{"compound": "NaBiF2Br2", "space_group": "P4mm, #99", "system": "-1% biaxial strain in the (001) plane", "method": "SevenNet-l3i5 (machine-learned potential)", "average volume per atom [Å3/atom]": 20}
{"compound": "AlTaSe2Te2", "system": "sheet, -3% uniaxial strain along a shortest lattice vector", "method": "GGA-PBEsol", "lattice parameter a [angstrom]": 3.294, "unit-cell edge length b [angstrom]": 6.797, "average distance from each atom to its closest neighbor [angstrom]": 2.603, "out-of-plane distance between the outermost atoms [angstrom]": 3.449, "smallest first-neighbour distance of tellurium [angstrom]": 2.807, "longest Te bond length in the first coordination shell [angstrom]": 2.870}
{"compound": "InGaAlP3", "space_group": "P3m1, #156", "method": "rSCAN", "effective mass of electrons [m0]": 0.15}
{"compound": "TiMoSi", "space_group": "P3m1, #156", "method": "GGA-PBEsol", "resistivity–mean free path product in the basal plane [10⁻¹⁶ Ω m²]": 12.87, "bulk resistivity × MFP, c direction [10⁻¹⁶ Ω m²]": 19.48}
{"compound": "Y3AlO6", "space_group": "R3, #146", "method": "GGA-PBEsol", "remark": "doubtful", "hole eff. mass (directional harmonic avg.) [m0]": 2.142}
{"compound": "hafnium nitride", "space_group": "P63/mmc, #194", "system": "+2.4% uniaxial strain along [0001]", "method": "GGA-PBEsol", "average volume per atom [Å3/atom]": 12, "experimental value": "unstrained HfN (Fm-3m): volume = 11.53 Å³/atom (diffraction)"}
{"compound": "Cd3Sn5S8", "space_group": "Fmm2", "method": "rev-vdW-DF2", "average volume per atom [Å3/atom]": 25}
{"compound": "Sr2TiNbO6", "space_group": "P4/mmm", "system": "+1.6% uniaxial strain along [001]", "method": "GGA-PBEsol", "average volume per atom [Å3/atom]": 13}